First-principles data

Crystal; Space group; System; Method; Calculated band-gap energy [eV]; measured
InGaSSe; P3m1; sheet, 1 layer; DFT (LDA); 1.2; -
β-silicon nitride; -; -; DFT (PBE); 4.2; Si3N4 (amorphous): band gap 5.0 eV (298 K)
B20 RuGe; #198; (001) surface plane, d_slab = 4.9 Å; TPSS; 0.0; bulk RuGe (B20 cubic, P213): band gap 0.15 eV (ceramic, electrical resistivity)
In2GaP3; Imm2; (100) surface, 6.1 Å film; HSE06@PBE; 1.2; -
wurtzite cuprous chloride; -; (10-10) surface plane, d_slab = 13.2 Å; vdW-DF; 1.3; bulk CuCl (sphalerite, F-43m): band gap 3.4 eV (4.2 K, direct)
La2ScAlO6; R-3; -; DFT (PBEsol); 4.4; -
In3GaP2As2; #8; (010) surface plane, d_slab = 4.2 Å; HSE06@PBE; 2.3; -
ordered HgS0.5Se0.5; #156; (11-20) surface plane, d_slab = 6.4 Å; HSEsol; 2.0; -
CsLuS2; #166; -; DFT (PBEsol); 1.8; -
MgSn5O6; #25; two-dimensional structure, 2L; PBEsol+D3; 0.9; -
Ti3Cu2Al; #59; (010) surface plane, d_slab = 16.7 Å; DFT (LDA); 0.0; -
monoclinic hafnia; #14; (010) surface plane, d_slab = 7.8 Å; PBE0@PBE; 4.1; bulk HfO2 (monoclinic, P21/c): band gap 5.7 eV
ScGaAl2O6; #146; -; B3LYP; 7.0; -
Sb2GaP2As; #8; two-dimensional structure, 2L; PBE+D3(BJ); 0.0; -
ZrSi3O8; #65; (010) surface plane, d_slab = 9.5 Å; HSE06@PBE; 4.5; -
monoclinic GaTe; C2/m; sheet, 2 layers; DFT (LDA); 1.2; GaTe (C2/m): band gap 1.67 eV (nanostructure, 4 layers, room-temperature photoluminescence peak)
AlGa2B3N3As3; #189; -; HSE06@PBE; 1.0; -
WSSe; #164; -; PBE0@PBE; 2.0; WSSe (P3m1): optical gap 1.9 eV (film, 1 layer, 0 K, photoluminescence)
ordered Mg0.75Zn0.25S; #2; -; DFT (r2SCAN); 2.2; -
ordered Sn0.25Si0.75; #160; (11-20) surface plane, H-terminated 4.1 Å slab; DFT (PBEsol); 2.0; -
CsCl-type cesium iodide; -; (110) surface plane, d_slab = 13.2 Å; hybrid DFT (HSE06); 4.3; bulk CsI (Pm-3m): band gap 6.2 eV
ordered InP0.5As0.5; #156; -; PBEsol0; 1.2; -
Ag3PS4; Pmn21; -; DFT (PBEsol); 1.0; band gap 2.43 eV (powder, diffuse reflectance)
Zr2HfTiO8; #71; -; GW (G0W0@PBE); 4.2; -
ordered Sc0.5In0.5N; #12; (010) surface plane, d_slab = 8.1 Å; DFT (LDA); 0.0; -
Sn2ScBiSb2Te8; -; two-dimensional structure; hybrid DFT (HSE06); 1.0; -
TiPd2Zn; P4/mmm; -; DFT (PBE); 0.0; -
hexagonal-diamond Ge; P63/mmc; (11-20) surface, 8.1 Å film, hydrogen-capped; DFT (PBEsol); 1.3; -
Hf4Zr2Se11S; -; sheet; HSE03; 1.0; -
CsFe2As2; #139; (101) surface plane, d_slab = 7.2 Å; PW91; 0.0; bulk CsFe2As2 (122-type iron pnictide, I4/mmm): band gap 0 eV (metallic, no gap)
ordered Ge0.125Si0.875; #35; (010) surface plane, H-terminated 9.5 Å slab; HSE06@PBE; 1.3; -
NbIr3; -; (111)-cut slab, ca. 9 Å thick; WC; 0.0; -